First-principles data

crystal; symmetry; system; functional; result; experimental value
C18H10I2O2S2; #14; -; LDA; electron band mass 1.46 m0; -
MnPd4Ti3; #123; -; r2SCAN; density of states N(E) averaged over approximately EF ± 0.2 eV 0.556 states/eV per atom; -
L12 Fe3Ga; -; -; revTPSS; volume per atom 11.7 Å3/atom; volume 12.67 Å³/atom (diffraction)
CdHg3Se8Zn4; #156; -1.6% biaxial strain in the (10-10) plane; Stillinger-Weber (force field); volume per atom 24.8 Å3/atom; -